Simulation summary

| Formula | Space group | Case | Method | Remark | Top optical phonon [cm⁻¹] | observed |
|---|---|---|---|---|---|---|
| B2 RuSi | - | - | HSE06 | without LO-TO splitting | 229 | - |
| VSi2I6 | C2/m, No. 12 | - | r2SCAN+rVV10 | without LO-TO splitting | 255 | - |
| VTi3C2N2 | P4/mmm, No. 123 | - | GFN1-xTB (tight binding) | without LO-TO splitting | 600 | - |
| NiAs-type NbS | P63/mmc | -3% biaxial strain in the (10-10) plane | MACE-MPA-0 (machine-learned potential) | without LO-TO splitting | 404 | - |
| ReMoS4 | Amm2 | - | r2SCAN+D3(BJ) | without LO-TO splitting | 419 | - |
| Al2Tl2SSe3 | P3m1, No. 156 | - | PBEsol | without LO-TO splitting | 383 | - |
| Sr-Pd-Cu compound SrPdCu2 | R-3m, No. 166 | - | MACE-MPA-0 (machine-learned potential) | without LO-TO splitting | 190 | - |
| InAl3P2Sb2 | Cm, No. 8 | shear strain of +0.75% between the [010] and [001] directions | PBEsol | without LO-TO splitting | 388 | - |
| Mg2AsP7 | P1, No. 1 | (001) plane strained biaxially by +2% | PET-MAD-S 1.6 (machine-learned potential) | without LO-TO splitting | 451 | - |
| C40 TaGe2 | - | shear strain of +0.75% between the [0001] and [1-100] directions | HSE06 | without LO-TO splitting | 256 | - |
| Mo-Pt-Co compound MoPt2Co | P4/mmm, No. 123 | - | PBEsol | doubtful: differences from other cells or methods may come from unequal k-meshes, smearings or other settings; without LO-TO splitting | 257 | - |
| Co-Ga-Al compound Co2GaAl | Fm-3m, No. 225 | - | PET-OMAD-S (machine-learned potential) | without LO-TO splitting | 335 | - |
| cesium silver chloride Cs2AgCl | Cmcm, No. 63 | - | LDA | without LO-TO splitting | 151 | - |
| titanium molybdenum aluminum nitride Ti2MoAlN2 | Imm2, No. 44 | under 8 GPa pressure | PBEsol | without LO-TO splitting | 704 | - |
| InGa5P4As2 | P3m1, No. 156 | - | PET-OMat-S (machine-learned potential) | without LO-TO splitting | 358 | - |
| Ga3AlAsSb3 | Cm | - | MACE-MPA-0 (machine-learned potential) | without LO-TO splitting | 302 | - |
| Al3P2As | Imm2, No. 44 | (001) plane strained biaxially by +0.8% | r²SCAN | without LO-TO splitting | 433 | - |
| calcium palladium oxide CaPdO3 | C2/m, No. 12 | - | r²SCAN | without LO-TO splitting | 638 | - |
| Li2CrOBr5 | Cm, No. 8 | - | PBEsol | without LO-TO splitting | 1073 | - |
| AlB3As4 | R3m, No. 160 | - | r²SCAN | without LO-TO splitting | 684 | - |
| barium magnesium oxide BaMg2O3 | Immm, No. 71 | - | r2SCAN+D3(BJ) | without LO-TO splitting | 535 | - |
| sodium silver fluoride NaAgF6 | R-3, No. 148 | -1% uniaxial strain parallel to [1-100] | PBEsol | without LO-TO splitting | 624 | - |
| SrCaAu2Zn | Imm2 | +2% uniaxial strain along [001] | PET-MAD-S 1.6 (machine-learned potential) | without LO-TO splitting | 153 | - |
| scheelite-type ZrSiO4 | - | - | PBEsol | without LO-TO splitting | 869 | highest zone-centre phonon 887 cm⁻¹ (298 K, Raman) |
| copper cadmium titanium sulfide Cu2CdTiS4 | I-42m, No. 121 | - | PBEsol | without LO-TO splitting | 413 | - |
| Ca6PtAg | Amm2 | - | r²SCAN | without LO-TO splitting | 196 | - |
| Al2BiSbTe4 | P2/m, No. 10 | under 2 GPa pressure | LDA | without LO-TO splitting | 263 | - |
| LiSr4B3N6 | Im-3m, No. 229 | - | PBEsol | without LO-TO splitting | 1673 | - |
| ruthenium silicide Ru2Si | Fm-3m, No. 225 | - | HSE06 | without LO-TO splitting | 405 | - |
| Ba2SrMn2O8 | R-3m | - | HSE06 | without LO-TO splitting | 895 | - |
| CdI2-type SiS2 | - | (0001) plane strained biaxially by +3% | r2SCAN+D3(BJ) | without LO-TO splitting | 544 | unstrained SiS2 (bulk chain structure of edge-sharing tetrahedra, Ibam): highest zone-centre phonon 630 cm⁻¹ (Raman) |
| tin lead silicide Sn5Pb4Si3 | P3m1, No. 156 | in the unit cell of Sn5Ge4Si3 | PBEsol | without LO-TO splitting | 390 | - |